Mn1 Zn1 [Pm-3m, #221], Mn_Zn^0 center, supercell of 32 atoms; PBEsol; density of states N(E) averaged over approximately EF ± 0.4 eV 0.694 states/eV per atom; spin polarization near the Fermi level -16.87 %; net μ_spin per cell 45.89 Bohr magnetons; maximum local spin moment 2.828 Bohr magnetons
C1 In4 N3 [Pm-3m, #221], As_C center, 1 out of 4; PBEsol; density of states N(E) averaged over approximately EF ± 0.4 eV 0.302 states/eV per atom
WSiC2 [R3m], (11-20) surface, 6.2 Å film; r2SCAN; E_vac − E_VBM 4.74 eV
alpha-MnS [Fm-3m], (001) surface, 10.2 Å film; PBE (remark: not the ground state); ⟨dNN⟩ 2.531 Å; geometric slab thickness excluding atomic radii 8.002 Å; smallest interatomic separation 2.503 Å
WTe2, Mo substituting for W in a sheet, 1 in 12; HSEsol; E_vac − E_VBM 5.14 eV
Bi3 Sb1 Te6 [Pm, #6]; rev-vdW-DF2; calculated lowest direct bandgap 0.200 eV
(110)-oriented zincblende boron monophosphide surface [F-43m, #216], 12.8-Å-thick slab; PBEsol+D3; electron affinity χ 5.20 eV
Ta2O5 [Pmmn], (100) surface, 7.7 Å film; HSE06@PBE; calculated energy band gap 4.46 eV [experiment: bulk Ta2O5 (phase not stated): band gap = 4.0 eV]
(0001)-oriented hcp elemental magnesium surface, 12.8-Å-thick slab; PBEsol; electron work function 3.75 eV [experiment: work function = 3.84 eV (hcp, (0001) face)]
In1 N4 Sc3 [R-3m, #166], V_In^0 center, supercell of 32 atoms; PBEsol (remark: doubtful); net μ_spin per cell 0.278 Bohr magnetons; maximum local spin moment 0.027 Bohr magnetons
Al6 C2 N13 Sc9 [Cm, #8], near pair; PBEsol (remark: doubtful: the reference from which the result counts may be unsound); pair association energy (negative favors association) -0.697 eV
ZnCdGa4O8 [F-43m]; PBEsol; static dielectric constant 11.6
B2 Fe1 Ti1 [Pmn2_1, #31]; WC (remark: not the ground state); net magnetic moment μ 0.30 μ_B/atom
chalcopyrite lithium indium disulfide, Sb_S center, 6.25% Sb-doped; HSE06@PBE (remark: doubtful); calculated widest gap in the density of states around EF 1.025 eV [experiment: undoped LiInS2 (Pna21): band gap = 3.54 eV (single crystal)]
C2 Ge1 Si3 [Cc, #9]; HSE06 (remark: doubtful: the step to a band edge, which was taken from another method's bands, may not hold here); calculated energy band gap 0.77 eV
BN [P-6m2], sheet, 1 layer; HSE06@PBE; electron affinity χ 0.99 eV [experiment: BN (cubic, F-43m): electron affinity = -0.3 eV]